Calculated properties

Within M05-2X, Al4NAs2Sb (space group I-4) (at the lattice parameters of Ga4NAs2Sb) is found to have a calculated Eg^dir of 2.976 eV.
Within r2SCAN meta-GGA, Mg2Si (space group Fm-3m) (+2% uniaxial strain along [111]) is found to have a lowest zone-centre optic mode frequency (negative when imaginary) of 258.2 cm^-1.
Within r²SCAN+SOC, Pd2Nb (space group Immm) (2 GPa) is found to have an electronic DOS in a window of about ±0.2 eV centered on the Fermi energy of 0.586 states/eV per atom and a mean carrier speed at the Fermi energy of 5.723 10⁵ m/s.
Within DFT-LDA, Sn5S2Te3 (space group Cm) (+2% biaxial strain in the (001) plane) is found to have an E_strain of 4.135 meV per atom and a mean biaxial stress (tension positive) of 1.170 GPa.
Within r2SCAN meta-GGA, GaMoZrHf (space group P4mm) is found to have a room-temperature resistivity of 26 uOhm cm.
Within r2SCAN meta-GGA, Ni3InAl2 (space group P4/mmm) is found to have an electronic DOS in a window of about ±0.2 eV centered on the Fermi energy of 0.356 states/eV per atom, a free-carrier plasma energy averaged over all directions of 6.408 eV, an in-plane Drude plasma frequency of 6.925 eV, an unscreened plasma frequency along c of 5.221 eV, a ρ0λ averaged over transport directions of 9.359 10⁻¹⁶ Ω m² and an in-plane ρλ product of 7.875 10⁻¹⁶ Ω m².
Within GGA-PBEsol, SnPb2SeS2 (space group C2/c) is found to have a calculated energy gap of 0.0 eV.
InYSSe (space group R3m) was studied in r2SCAN meta-GGA, where its bulk elastic modulus equals 30 GPa.
Within WC, CuBa2O4 (space group I4/mmm) is found to have a formation energy from the elements of -2.0 eV/atom.
Within HSE06 hybrid DFT, CaSr2BaTe4 (space group P2/m) (under biaxial strain of +0.5% in the (100) plane) is found to have a calculated Eg^dir of 2.380 eV.
Within r2SCAN meta-GGA, Heusler SnPd2Y (remark: without LO-TO splitting) is found to have an ω_max(Γ) of 171 cm^-1.
Within GGA-PBEsol, TaRbSe2 (space group P-6m2) is found to have a c13 of 35.11 GPa, a c33 of 122.9 GPa, a c44 of 36.87 GPa, a polycrystalline Poisson's ratio ν (Hill average) of 0.253, a polycrystalline longitudinal sound velocity of 3.905 km/s and a polycrystalline shear wave velocity of 2.245 km/s.
ZnCdMg2SeS3 (space group Pm) was studied in r2SCAN meta-GGA, where its density equals 3.567 g cm⁻³, its mean nearest-neighbour (NN) spacing equals 2.422 angstrom, its length of lattice vector a equals 6.982 angstrom, its unit-cell parameter b equals 4.037 angstrom, its c-axis lattice parameter equals 7.017 angstrom and its β (conventional cell) equals 109.1 °.
CdHgSTe (space group P3m1) was studied in r2SCAN meta-GGA (remark: doubtful), where its lattice thermal conductivity (κxx + κyy + κzz)/3 at 300 K equals 1.013 W/(m K), its lattice contribution to the thermal conductivity normal to the c axis at 300 K equals 1.116 W/(m K), its c-axis phonon thermal conductivity κph at T = 300 K equals 0.808 W/(m K) and its mean κ_lat of the monoisotopic crystal at T = 300 K equals 1.019 W/(m K).
Within r2SCAN meta-GGA, PbInFe2 (space group Imm2) is found to have an electronic DOS in a window of about ±0.4 eV centered on the Fermi energy of 0.505 states/eV per atom, a spin polarization near the Fermi level of -24.93 %, a max. Γ phonon freq. (computed cell) of 254.6 cm^-1, a largest atomic spin magnetic moment of 2.733 μB and an energy of mixing ΔE_mix (reference states: FeIn and FePb, both in space group P6/mmm) of -24.14 meV per atom.
Cs4Mg2Cd2As3P (space group Fmm2) was studied in GGA-PBEsol, where its volume per atom equals 30 A^3/atom.
Ge3Si (space group P-4m2) (ε = +3% along [001], all other strain components zero) was studied in mBJ, where its calculated energy gap equals 0.7 eV.
Within PBEsol+D3(BJ), InAl3Ba2O8 (space group P3) is found to have a formation energy from the elements of -2.8 eV/atom.
SnCoFeMn (space group Pmmm) was studied in HSE06 hybrid DFT (remark: doubtful: it relaxed to a cell whose proportions differ from the given one's by over 8%), where its formation energy from the elements equals -0.1 eV/atom.
Within PET-OMat-S (machine-learned potential), ZnBeSeTe (space group R3m) is found to have a lowest zone-centre optic mode frequency (negative when imaginary) of 60.71 cm^-1, a lattice thermal conductivity (κxx + κyy + κzz)/3 at 300 K of 17.61 W/(m K), a lattice contribution to the thermal conductivity normal to the c axis at 300 K of 18.82 W/(m K), a c-axis phonon thermal conductivity κph at T = 300 K of 15.19 W/(m K) and a mean κ_lat of the monoisotopic crystal at T = 300 K of 18.99 W/(m K).
AgYAl (space group P63/mmc) was studied in MACE-MPA-0 (machine-learned potential), where its VRH shear modulus G equals 34.91 GPa, its VRH-averaged elastic modulus E equals 87.88 GPa, its c11 equals 132.1 GPa, its c12 equals 49.87 GPa, its c13 equals 39.13 GPa and its c33 equals 64.77 GPa.
PtSeSO8 (space group Cm) ((010) in-plane biaxial strain of +1.6%, no out-of-plane cell relaxation) was studied in rVV10, where its E_strain equals 1.535 meV per atom and its mean biaxial stress (tension positive) equals 1.061 GPa.
antiperovskite TlY3C was studied in rev-vdW-DF2 (remark: without LO-TO splitting), where its ω_max(Γ) equals 299 cm^-1.
Within r2SCAN meta-GGA, Zn2Cd2MgO5 (space group Imm2) is found to have an electron band mass of 0.19 m₀.
Al3Pd2Sr (space group P6/mmm) was studied in SevenNet-l3i5 (machine-learned potential), where its lowest zone-centre optic mode frequency (negative when imaginary) equals 80.73 cm^-1.
Within r²SCAN-L, Mg2CdZnTe4 (space group Amm2) is found to have a formation energy from the elements of -0.8 eV/atom.
Within HSE06 hybrid DFT, CaSr3N2Cl2 (space group R-3m) is found to have a calculated energy gap of 2.4 eV.
Within GGA-PBEsol, SnAgHf (space group P6_3mc) is found to have a bulk elastic modulus of 114 GPa.
Bi2SnZn (space group I-42d) (uniaxial strain ε = -0.75% along [001]) was studied in HISS, where its volume per atom equals 34 A^3/atom.
As measured, YOF (R-3m) has a volume of 13.10 Å³/atom (diffraction). cubic YOF (space group F-43m) was studied in OFR2, where its volume per atom equals 13 A^3/atom.
Ba2RbSbO (space group P4/mmm) was studied in r2SCAN meta-GGA, where its formation energy from the elements equals -1.7 eV/atom.
Within r2SCAN meta-GGA, BeHg3SeTe3 (space group Pmm2) is found to have a volume per atom of 30 A^3/atom.